Q: What does optB86b-vdW give for Sn₃TaS₂ (tin tantalum sulfide) (R3m)?
A: The calculated E_gap is 0.00 eV.

Q: What does DD-RSH-CAM with spin-orbit coupling give for cadmium cyanamide (CdCN₂) (R-3m)?
A: The calculated E_gap is 4.57 eV.

Task: estimate the DFT-HSE06 result for GeNb2O6 (Cc).
Answer: calculated E_gap 2.69 eV

Q: What does DFT-HSE06 give for NaCdSb (sodium cadmium antimonide) (Pnma)?
A: The calculated E_gap is 0.62 eV.

Task: estimate the DFT-HSE06 result for rubidium tungstate (Rb₂WO₄) (C2/m).
Answer: calculated E_gap 6.18 eV

Q: What does DFT-HSE06 give for MgTi₂O₂(PO₄)₂ (P2₁/c)?
A: The calculated E_gap is 5.07 eV.
When it is measured, the band gap is 3.37 eV (powder, diffuse reflectance).

Task: estimate the DFT-HSE06 result for tetragonal double perovskite Cs₂AgAuCl₆.
Answer: calculated E_gap 1.03 eV

Q: What does DFT-HSE06 give for scandium oxychloride (ScOCl) (R-3m)?
A: The calculated E_gap is 5.12 eV.

Q: What does DFT-HSE06 give for ScGe2F7 (Immm)?
A: The calculated E_gap is 5.08 eV.

Task: estimate the DFT-r2SCAN result for Zr₆CoSn₂ intermetallic (P-62m).
Answer: calculated E_gap 0.00 eV

Task: estimate the DFT-HSE06 result for BeCO₃·H₂O (P1).
Answer: calculated E_gap 7.45 eV

Q: What does HSE06+D3 give for potassium oxide (K₂O) (Fm-3m)?
A: The calculated E_gap is 3.40 eV.

Task: estimate the DFT-HSE06 result for calcium peroxide (CaO₂) (Pa-3).
Answer: calculated E_gap 5.74 eV

Task: estimate the r²SCAN+rVV10 result for Nb₆MoPd intermetallic (R-3m).
Answer: calculated E_gap 0.00 eV

Q: What does DFT-HSE06 give for Zn₂In₂N₃F (Pmc2₁)?
A: The calculated E_gap is 1.22 eV.

Q: What does DFT-r2SCAN give for copper(I) chloride (CuCl) (I4/m)?
A: The calculated E_gap is 2.37 eV.
Experiment gives CuCl (F-43m) a band gap of 3.3 eV.

Task: estimate the DFT-PBEsol result for Ta4PTe4 (P4/mcc).
Answer: calculated E_gap 0.00 eV

Task: estimate the DFT-HSE06 result for Ge2S3 (P-31m).
Answer: calculated E_gap 2.62 eV

Task: estimate the DFT-HSE06 result for calcium cyanate (CaC₂O₂N₂) (R-3).
Answer: calculated E_gap 6.06 eV

Q: What does DFT-HSE06 give for NaCu3S2 (Fd-3m)?
A: The calculated E_gap is 2.40 eV.

Q: What does DFT-HSE06 give for rutile hafnium oxide?
A: The calculated E_gap is 5.63 eV.
Experiment gives HfO2 (phase not stated) a band gap of 5.6 eV (approximate, gate dielectric).

Task: estimate the r²SCAN+D4 result for GaAlCl4 (P4/nbm).
Answer: calculated E_gap 3.80 eV

Task: estimate the DFT-HSE06 result for KH2Cl3 (P21).
Answer: calculated E_gap 7.05 eV

Task: estimate the DFT-PBEsol result for Li₃Au₃Sn₂ intermetallic (P-4m2).
Answer: calculated E_gap 0.00 eV

Q: What does DFT-HSE06 give for barium azide (Ba(N₃)₂) (C2/m)?
A: The calculated E_gap is 4.95 eV.

Task: estimate the DFT-r2SCAN result for Li₃MgSn₄ intermetallic (Im-3m).
Answer: calculated E_gap 0.00 eV

Q: What does DFT-HSE06 give for LiBaCoH₆ (lithium barium cobalt hydride) (Cm)?
A: The calculated E_gap is 4.30 eV.

Task: estimate the DFT-r2SCAN result for PdAgCd₂ intermetallic (Fm-3m).
Answer: calculated E_gap 0.00 eV

Task: estimate the DFT-HSE06 result for Bi3SICl2 (C2/m).
Answer: calculated E_gap 0.95 eV

Q: What does r²SCAN+D4 give for Ho(IO₃)₃ (P2₁/c) (remark: 4f levels left out)?
A: The calculated E_gap is 3.74 eV.

Q: What does DFT-PBEsol give for Sc₃Ti₂Sb₃ (scandium titanium antimonide) (P6₃/mcm)?
A: The calculated E_gap is 0.00 eV.

Q: What does DFT-r2SCAN give for Mg₃Co₂O₆ (magnesium cobalt oxide) (C2/m)?
A: The calculated E_gap is 1.66 eV.